[HSE06] Cd₂Ag₃AsO₆ (C2/m): theoretical band gap = 1.4 eV
[GW (G₀W₀@r²SCAN)] PbRbGeO₃F (P6̄m2), using the CsPbGeO₃F cell parameters: theoretical band gap = 4.9 eV
[HSE06] Ba₂CPNIBr (Pm): theoretical band gap = 3.7 eV
[HSE06+D3] HgCl₂ (mercuric chloride) (Pnma), (100)-plane biaxial strain: +3%: theoretical band gap = 4.5 eV; vs lab value: unstrained HgCl2 (Pnma): band gap 4.4 eV
[PBEsol+DMFT] WCrN₂ (Cm): theoretical band gap = 0.0 eV
[LDA] SnAl₈ (I4/mmm): theoretical band gap = 0.0 eV
[HISS] SnZrBa₂O₆ (P4/mmm): theoretical band gap = 6.1 eV; vs lab value: BaZr0.5Sn0.5O3 (alloy, Pm-3m): band gap 4.2 eV (UV-vis diffuse reflectance at room temperature)
[HISS] Bi₂LaO₄Cl (P4/mmm), (001) in-plane biaxial strain of +1%, no out-of-plane cell relaxation: theoretical band gap = 2.6 eV; vs lab value: unstrained Bi2LaO4Cl (P21/c): band gap 2.79 eV (powder, optical absorption edge)
[HSE06] In₂YAgI₆ (R3) (remark: doubtful: the cell's symmetry or starting geometry may have kept it from a lower structure): theoretical band gap = 2.6 eV
[r2SCAN] Co2Ir3NiAl6 (Pm), on the lattice of Co2Cu3NiAl6: theoretical band gap = 0.0 eV
[MS0] Sn₂TiO₆ (P312): theoretical band gap = 3.0 eV
[rVV10] C₄Br₄S₃ (P1̄): theoretical band gap = 1.0 eV
[r²SCAN+rVV10] La2PdPtGa4Al8 (I4/mmm): theoretical band gap = 0.0 eV
[DD-PBE0] C₁₂H₁₀Cl₂ZnN₂O₄ (P1̄), uniaxial [100] strain of +3%, laterally clamped: theoretical band gap = 5.4 eV
[LDA] W4SeTe7 (Pm): theoretical band gap = 0.8 eV
[DD-RSH-CAM] SiO₂ (silica) (P2₁/c), (100)-plane biaxial strain: -0.75%: theoretical band gap = 11.0 eV; vs lab value: unstrained SiO2 (amorphous, fused silica): band gap 9.0 eV (298 K)
[PBEsol] Pd₂V₂GeSi (Pmc2₁), using the Ta₂Pd₂GeSi cell parameters: theoretical band gap = 0.0 eV
[r²SCAN+rVV10] CuCoW₂Nb₄ (R3̄m): theoretical band gap = 0.0 eV
[PBEsol] Al2InAs3 (Cmc21), +1.5% uniaxial strain along [001]: theoretical band gap = 1.0 eV
[r2SCAN] Fe₂AgSbTe₄ (Aem2) (remark: not the ground state): theoretical band gap = 0.0 eV
[HSE06+D3] CH₄N₂O (Pnma), at 4 GPa (remark: doubtful: two programs disagree under rVV10): theoretical band gap = 6.7 eV
[HSE06] Ti₄MgN₅ (Immm): theoretical band gap = 0.0 eV
[PBE0] Cr₂OSBr₂ (Pmmn), at 1.5 GPa: theoretical band gap = 2.8 eV
[evGW0@r²SCAN] Ag2ZnSiSSe3 (Cm), -1.2% biaxial strain in the (001) plane: theoretical band gap = 2.0 eV